DFT results

Within r2SCAN+U, monoclinic Ti₆Ba₄Si₄O₂₅ (C2/m) is found to have a largest atomic moment of 1.04 μB, a magnetisation of 0.05 T, a size of the spin polarisation at Fermi level of 100 % and a lead of parallel spins over the best other order of 12 meV per magnetic atom.

monoclinic ScBiO₄ (P2/c) was studied in HSEsol, where its net magnetic moment equals 0.00 μB per atom.

Within r²SCAN, trigonal Zr₅N₄ (P3̄m1) is found to have a net magnetic moment of 0.00 μB per atom.

Within r2SCAN+D4, monoclinic MoAs₂O₇ (P2₁/c) is found to have a shear modulus of 18 GPa and a Young's modulus of 44 GPa.

Within r²SCAN, a neutral missing O atom in tetragonal RuGaO₄ (I4₁md) (O-rich growth conditions) is found to have a formation energy of 2.29 eV.

Within the study of doping limits (r2SCAN, against HSE06's band edges), tetragonal AgKTe (P4/nmm) is found to have a p-type doping limit above the valence-band top of -0.53 eV, a n-type doping limit below the conduction-band bottom of 0.86 eV and a lower doping limit of -0.53 eV.

Within r2SCANh, rutile GeO2 (P42/mnm) is found to have a formation energy of -1.83 eV per atom. As measured, it has a formation enthalpy of -580.1 kJ/mol, or -2.004 eV/atom (298.15 K).

Within GGA-PBEsol, a (100) slab of tetragonal GaNiHf₄ (P4/mcc) (non-spin-polarized) is found to have a work function of 4.21 eV.

A (112) slab of tetragonal Cu₄Ti₃ (I4/mmm) was studied in r²SCAN, where its surface energy equals 2.05 J/m².

A (102) slab of tetragonal In₂HgGeN₄ (I4̄2m) was studied in r²SCAN, where its ionization potential equals 5.39 eV.

Within r2SCAN+rVV10, a (211) slab of B2 CuY is found to have a work function of 3.16 eV.

rock-salt ScSb (Fm-3m) was studied in GGA-PBEsol, where its net magnetic moment equals 0.00 μB per atom.

rhombohedral zinc germanate (Zn₂GeO₄) (R3̄) was studied in r²SCAN, where its density equals 4.78 g/cm³, its energy above competing phases equals 8 meV/atom and its cohesive energy equals 4.34 eV/atom. When it is measured, the density is 4.823 g/cm³ (R-3).

Within r2SCAN+rVV10, orthorhombic Ge₃Se₄ (P2₁2₁2₁) is found to have a volume of 26.8 Å³ per atom.

Within r2SCAN0, orthorhombic Zr₄Sr₂₃TlO₃₂ (Cmmm) (remark: the magnetic order is undecided) is found to have a largest atomic moment of 0.21 μB and a magnetisation of 0.01 T.

monoclinic V₃WO₂₀P₄ (P2) was studied in r2SCAN+rVV10, where its energy to sulfide it with H2S equals -0.59 eV per H₂S.